{"compound": "MgZn2Ti2Nb2O12", "space_group": "R-3", "method": "HSE06 hybrid DFT", "calculated band gap [eV]": 4.96}
{"compound": "PtSiS", "space_group": "Pbca", "method": "r²SCAN+rVV10", "calculated band gap [eV]": 1.42}
{"compound": "Nb3Si2", "space_group": "P4/mbm", "method": "r2SCAN meta-GGA", "calculated band gap [eV]": 0.00}
{"compound": "MnIr2Se4", "space_group": "Fd-3m", "method": "HSE06 hybrid DFT", "calculated band gap [eV]": 1.61}
{"compound": "TaZr3O3NS4", "space_group": "P2_1", "method": "r2SCAN meta-GGA", "calculated band gap [eV]": 2.48}
{"compound": "SnGa3LiP4", "space_group": "P3m1", "method": "HSE06 hybrid DFT", "calculated band gap [eV]": 1.25}
{"compound": "In2SeS", "space_group": "Cc", "method": "HSE06 hybrid DFT", "calculated band gap [eV]": 2.04}
{"compound": "MnCo2Al3", "space_group": "P4/mmm", "method": "r2SCAN meta-GGA", "calculated band gap [eV]": 0.00}
{"compound": "Mo2W3Mg5Sr10O30", "space_group": "I4/m", "method": "r2SCAN meta-GGA", "calculated band gap [eV]": 2.68}
{"compound": "niobium dioxide bromide", "space_group": "Pnma", "method": "r²SCAN+rVV10", "calculated band gap [eV]": 1.97}
{"compound": "Y4Rh3PtSbTe3", "space_group": "R3m", "method": "r²SCAN+rVV10", "calculated band gap [eV]": 0.38}
{"compound": "AlSi2C2N", "space_group": "P3m1", "method": "HSE06 hybrid DFT", "calculated band gap [eV]": 1.78}
{"compound": "Tc2ThH6", "space_group": "Pnma", "method": "HSE06 hybrid DFT", "calculated band gap [eV]": 0.26}
{"compound": "BeCsSb", "space_group": "I4/mmm", "method": "HSE06 hybrid DFT", "calculated band gap [eV]": 0.31}
{"compound": "Sn2Hf3Al2Ga2O16", "space_group": "C2/m", "method": "r2SCAN meta-GGA", "calculated band gap [eV]": 3.70}
{"compound": "Sc4As3Se", "space_group": "Pm-3m", "method": "r²SCAN+rVV10", "calculated band gap [eV]": 0.00}
{"compound": "Re2Pb2O9", "space_group": "C2/c", "method": "HSE06 hybrid DFT", "calculated band gap [eV]": 3.95}
{"compound": "nickel thiogallate", "space_group": "P-3m1", "method": "HSE06 hybrid DFT", "calculated band gap [eV]": 2.09, "measured": "band gap = 1.6 eV (0 K, indirect absorption edge against temperature)"}
{"compound": "KAgThS3", "space_group": "Cmcm", "method": "HSE06 hybrid DFT", "calculated band gap [eV]": 3.35}
{"compound": "Ga2GeO5", "space_group": "P-1", "method": "HSE06 hybrid DFT", "calculated band gap [eV]": 4.61}
{"compound": "ZnGa2SnAs4", "space_group": "I-42m", "method": "HSE06 hybrid DFT", "calculated band gap [eV]": 0.91}
{"compound": "CsTiO10N3", "space_group": "P2_1", "method": "HSE06 hybrid DFT", "calculated band gap [eV]": 4.15}
{"compound": "TaNbSiTe4", "space_group": "P21", "method": "r²SCAN+rVV10", "calculated band gap [eV]": 0.15}
{"compound": "NbRaO3", "space_group": "P6_3/mmc", "method": "HSE06 hybrid DFT", "calculated band gap [eV]": 1.06}
{"compound": "Al3B8", "space_group": "Fmmm", "method": "DFT (PBEsol)", "calculated band gap [eV]": 0.00}
{"compound": "Zr6GaN4", "space_group": "Cmcm", "method": "r2SCAN meta-GGA", "calculated band gap [eV]": 0.00}
{"compound": "SnZrO4", "space_group": "Pc", "method": "r2SCAN meta-GGA", "calculated band gap [eV]": 3.75}
{"compound": "GaSiSe", "space_group": "R-3m", "method": "DD-r²SCANH with spin-orbit coupling", "calculated band gap [eV]": 1.78}
{"compound": "silver(I) nitrate", "space_group": "P2_12_12_1", "method": "HSE06+D3", "calculated band gap [eV]": 4.20}
{"compound": "As2O2S", "space_group": "Pc", "method": "HSE06 hybrid DFT", "calculated band gap [eV]": 3.27}
{"compound": "MgSr2TeO6", "space_group": "R-3m", "method": "G0W0 with spin-orbit coupling", "calculated band gap [eV]": 6.05}
{"compound": "CrMnKO4F", "space_group": "Pna2_1", "method": "r2SCAN meta-GGA", "calculated band gap [eV]": 0.93}